Within hybrid DFT (HSE06), Zr2FeGe (P21/m) (remark: doubtful: it relaxed to a cell whose proportions differ from the given one's by over 8%) is found to have a density of states within about 0.2 eV of the Fermi level of 0.240 states/eV per atom.

Within MACE-MPA-0 (machine-learned potential), LiGeP2 (I-42d) (remark: doubtful: the cell is unstable against strain in DFT) is found to have an elastic constant C44 of 23.43 GPa, a Poisson's ratio (Hill average) of 0.358, a longitudinal speed of sound in a polycrystal of 4.995 km/s, a transverse speed of sound in a polycrystal of 2.352 km/s and an elastic Debye temperature of 284.1 K.

Ca2ZnPtN (P4/mmm) was studied in DFT-PBEsol (remark: without LO-TO splitting), where its highest zone-center phonon frequency equals 674 cm⁻¹.

Zr2TiAu (P4/mmm) was studied in DFT (LDA), where its volume equals 19 Å³ per atom.

LiGaF4 (Cmmm) was studied in HSE06+BSE, where its binding energy of the lowest direct exciton equals 1.785 eV, its energy of the lowest bright exciton equals 6.704 eV and its refractive index at 589 nm with excitons equals 1.517.

LaCu4In (F-43m) (+2% biaxial strain in the (001) plane) was studied in DFT (r2SCAN), where its density equals 8.311 g/cm³, its mean distance to the nearest neighbour equals 2.704 Å, its shortest distance from La to its first shell of neighbours equals 3.044 Å, its longest distance from La to its first shell of neighbours equals 3.207 Å and its strain normal to the (001) plane equals -2.227 %.

Within hybrid DFT (HSE06), FeAl (Imma) (remark: doubtful: it relaxed to a cell whose proportions differ from the given one's by over 8%; without LO-TO splitting) is found to have a highest zone-center phonon frequency of 367 cm⁻¹.

Within r²SCAN+rVV10, SrAl2O4 (strontium monoaluminate) (Pnma) (pressure: 5 GPa) is found to have a volume of 10 Å³ per atom. When SrAl2O4 (P21) at ambient pressure is measured, the volume is 13.71 Å³/atom (diffraction).